Calculated properties

| Formula | Space group | System | lab value | Theory | Volume [Å³ per atom] |
|---|---|---|---|---|---|
| hexagonal AgAl3 | P63/mmc, #194 | - | - | r2SCAN | 18 |
| zinc-blende ZnS | F-43m | +1.6% biaxial strain in the (001) plane | unstrained ZnS (F-43m): volume = 19.84 Å³/atom (diffraction) | PBEsol | 19 |
| rhombohedral LiNO3 | R-3c, #167 | biaxial ε_∥ = +1.6%, (0001) plane | - | PBEsol | 10 |
| tetragonal RuGe2 | I4/mmm, #139 | - | - | MACE-MPA-0 (machine-learned potential) | 15 |
| tetragonal Sr2CaNBi | P4/mmm, #123 | - | - | PBEsol | 26 |
| cubic CaNiF3 | Pm-3m, #221 | - | - | PBE | 14 |
| Cu | - | biaxial ε_∥ = +0.75%, (001) plane | unstrained Cu (Fm-3m): volume = 11.81 Å³/atom (diffraction) | SevenNet-l3i5 (machine-learned potential) | 12 |
| BaRh2P2 | I4/mmm | - | - | PBE | 20 |
| rock-salt SrO | - | - | volume = 17.01 Å³/atom (diffraction) | PBE | 18 |
| trigonal AuAg2In | P-3m1, #164 | - | - | PBEsol | 18 |
| Ag | - | under 3 GPa pressure | Ag (Fm-3m) at ambient pressure: volume = 16.87 Å³/atom (diffraction) | SCC-DFTB (tight binding) | 19 |
| Cu3AsS4 | I-42m | - | Cu3AsS4 (Pmn21): volume = 18.46 Å³/atom (diffraction) | r2SCAN | 18 |